DFT results

crystal & space group & case & method & remark & result & measured \\
\hline
indium gallium phosphide (InGaP$_{2}$) & Cm, monoclinic & uniaxial strain ε = -0.75% along [100] & r2SCAN+D4 & - & average electron effective mass 0.11 m₀ & InGaP2 (alloy, F-43m): electron mass 0.092 m_e (film, optically detected cyclotron resonance) \\
hafnium zirconium nitride (Hf$_{3}$ZrN$_{2}$) & Amm2, orthorhombic & - & PET-MAD-S 1.6 (machine-learned potential) & - & volume per atom 15.5 Å³ per atom & - \\
strontium bismuth tantalum oxide (Sr$_{2}$BiTaO$_{6}$) & Pmm2, orthorhombic & - & DFT-PBE & doubtful: it includes the strain energy of another functional's geometry & formation energy per atom -2.44 eV atom⁻¹ & - \\
barium titanium tin oxide (Ba$_{2}$TiSnO$_{6}$) & P4/mmm, tetragonal & uniaxial strain ε = +1% along [001] & DFT-PBEsol & - & volume per atom 13.3 Å³ per atom & - \\
As$_{3}$HgKO$_{6}$ & R3, rhombohedral & - & MACE-MPA-0 (machine-learned potential) & - & volume per atom 20.5 Å³ per atom & - \\
gallium nitride & - & - & DFT-PBEsol & - & bulk modulus B 188 GPa & bulk modulus 210 GPa (wurtzite, 300 K, adiabatic, from the measured elastic constants) \\
β-cristobalite silica & I$\bar{4}$2d, tetragonal & under an applied pressure of 5 GPa & DFT-PBE & - & volume per atom 13.2 Å³ per atom & SiO2 (P3221) at ambient pressure: volume 12.56 Å³/atom (298 K, diffraction) \\
Co$_{4}$P$_{8}$Si & I4$_{1}$/a, tetragonal & - & DFT-PBE & - & lattice parameter a 10.92 Å; c 6.172 Å & - \\
Na$_{2}$S$_{4}$SiSr & P$\bar{4}$2$_{1}$m, tetragonal & - & PET-MAD-S 1.6 (machine-learned potential) & - & volume per atom 27.4 Å³ per atom & - \\
Ti2SeS & Pmm2 & +2.4% biaxial strain in the (010) plane & DFT-PBE & doubtful & density of states N(E) averaged over approximately E$_{F}$ ± 0.2 eV 0.233 states/eV per atom & - \\
molybdenum manganese iron boride (Mo$_{4}$MnFeB$_{4}$) & P4/m, tetragonal & +3% (001) biaxial strain & DFT-PBEsol & - & volume per atom 10.7 Å³ per atom & - \\
cadmium zinc sulfide (CdZn$_{3}$S$_{4}$) & P3m1, trigonal & uniaxial strain ε = +1.2% along [1$\bar{1}$00] & DFT-PBE & - & average electron effective mass 0.16 m₀ & - \\
magnesium aluminum arsenide (Mg$_{10}$AlAs) & Amm2, orthorhombic & - & MACE-MPA-0 (machine-learned potential) & without LO-TO splitting & maximum zone-center phonon frequency (no LO-TO splitting) 232 1/cm & - \\
TaNb2CN2 & Immm & +0.5% uniaxial strain along [010] & PET-OMAD-S (machine-learned potential) & - & total energy per atom referenced to zero strain 0.458 meV per atom; uniaxial stress σ (positive in tension) 2.827 GPa & - \\
geikielite (magnesium titanate) & - & - & r2SCAN+D3(BJ) & - & theoretical electronic band gap 4.08 eV & band gap 3.7 eV (geikielite) \\
calcium lead ruthenium oxide (CaPbRu$_{2}$O$_{6}$) & I$\bar{4}$2m, tetragonal & - & DFT (LDA) & - & magnetic moment per atom 0.09 μ_B/atom & - \\
zirconium aluminum germanide (ZrAl$_{2}$Ge) & Pmm2, orthorhombic & - & DFT-PBE & doubtful & mean magnitude of the group velocity on the Fermi surface 5.355 10⁵ m/s & - \\
Ge$_{2}$N$_{8}$SiSn$_{3}$ & Pm, monoclinic & uniaxial strain ε = -0.75% along [100] & SevenNet-l3i5 (machine-learned potential) & - & total energy per atom referenced to zero strain 0.252 meV per atom; uniaxial stress σ (positive in tension) -0.734 GPa & - \\
aluminum nitride & F$\bar{4}$3m, cubic & - & BLYP & - & volume per atom 11.0 Å³ per atom & AlN (P63mc): volume 10.43 Å³/atom (diffraction) \\
cadmium zinc tungsten oxide (CdZnW$_{2}$O$_{8}$) & P2, monoclinic & - & DFT-PBE & - & formation energy per atom -1.94 eV atom⁻¹ & - \\
bismuth nickelate & R3c, rhombohedral & +1.6% (0001) biaxial strain & revPBE & - & density of states N(E) averaged over approximately E$_{F}$ ± 0.2 eV 0.553 states/eV per atom; total energy per atom referenced to zero strain 5.065 meV per atom; mean in-plane stress (negative in compression) 4.111 GPa & - \\
C15 YIr2 & Fd-3m & -1% biaxial strain in the (001) plane & MACE-MPA-0 (machine-learned potential) & - & volume per atom 18.0 Å³ per atom & unstrained YIr2 (Fd-3m): volume 17.58 Å³/atom (diffraction) \\
sulfur & C2/m, monoclinic & - & DFT-PBEsol & - & average nearest-neighbor distance at the 6-coordinate S site 2.582 Å & - \\
NaAgO & I4/mmm & started as I-4m2 & LAK & doubtful: it includes the strain energy of another functional's geometry & formation energy per atom -1.03 eV atom⁻¹ & - \\